Crystal & Symmetry & System & Functional & Remark & Result & observed \\
\hline
Ga2Fe5Si & No. 12 & - & r²SCAN & - & average volume per atom 12.3 Å³ per atom & - \\
TiNbB2 & Amm2 & - & r²SCAN & - & plasma energy ħω_p (r2SCAN) 4.77 eV; r2SCAN resistivity of a square wire of width 8 nm at 300 K 13.4 μΩ cm; electrical resistivity due to phonon scattering at 77 K, calculated with Ziman's formula and the r2SCAN functional 0.68 μΩ cm; τ_Drude (300 K, r2SCAN) 15.9 fs; phonon-limited (1/ρ)(dρ/dT) at T = 300 K 0.483 % per K; resistivity anisotropy ρ_max/ρ_min (r2SCAN) 3.29 & - \\
Hf2Y2O7 pyrochlore & - & - & r²SCAN & - & ω_max(Γ) without LO-TO splitting 800 cm^-1; dominant Raman peak position (120–400 cm⁻¹ window) 311 cm^-1; dS/dΩ of the strongest Raman line within 120–400 cm⁻¹ 165.2 10⁻⁹ per cm and steradian; area of the dominant Raman band in the 120–400 cm⁻¹ window normalised to the whole-spectrum area 58 %; Raman efficiency summed over all non-longitudinal modes between 120 and 400 cm⁻¹ 200.4 10⁻⁹ per cm and steradian & - \\
Ga3SiCN3 & No. 6 & - & r2SCAN, for one domain at 0 K & - & magnitude of d_33 along [001] 0.0 pC/N & - \\
Al4GaAgS8 & No. 111 & - & r²SCAN & - & phonon mean-free-path at a normalised accumulated thermal conductivity of 0.5 at 300 K (Peierls–Boltzmann equation, r²SCAN) 16.6 nm; isotopically pure average lattice thermal conductivity at 300 K (r2SCAN, BTE) 3.62 W/(m·K); four-phonon contribution to the total scattering rate of heat-carrying phonons at 300 K (BTE, r2SCAN) 13.4 % & - \\
Bi2MgTe4 & R-3m & - & rev-vdW-DF2 & - & ρ_calc 6.94 g/cc; E_hull (compound itself excluded from the hull) 4 meV per atom & - \\
SnGa2O4 & No. 40 & - & r²SCAN & - & average volume per atom 14.9 Å³ per atom & - \\
VCdO3 & No. 62 & - & r2SCAN+rVV10 & the magnetic order is undecided & magnetization M 0.20 μB/atom & net moment 0.2 μB/atom (roughly, at 2 K, by SQUID magnetometry, on a polycrystal) \\
NaTbO2 & I41/amd & - & r²SCAN & - & shear modulus μ 62 GPa; modulus of elasticity 156 GPa & - \\
C2F4 & No. 14 & - & HSE & - & calculated band-gap energy 6.42 eV & - \\
AlHf3N & No. 63 & - & r2SCAN+rVV10 & - & hyperbolic bandwidth 0.00 eV; C* 3; perceptual lightness L* 75; a* (CIE 1976 L*a*b*) 0.00; CIE b* 3; minimum ħω_p over polarizations 1.88 eV & - \\
In2LiPS2 & No. 119 & carriers: holes, per-atom: 0.1 & r²SCAN & - & superconducting critical temperature T_c at a hole concentration of 0.1 per atom in r2SCAN 0.2 K; superconducting critical temperature T_c at a hole doping of 0.1 per atom (anisotropic theory, r2SCAN) 0.2 K; λ (r2SCAN, 0.1 holes/atom) 0.36; logarithmic average phonon frequency ω_log at 0.1 holes per atom in r2SCAN 10.7 meV & - \\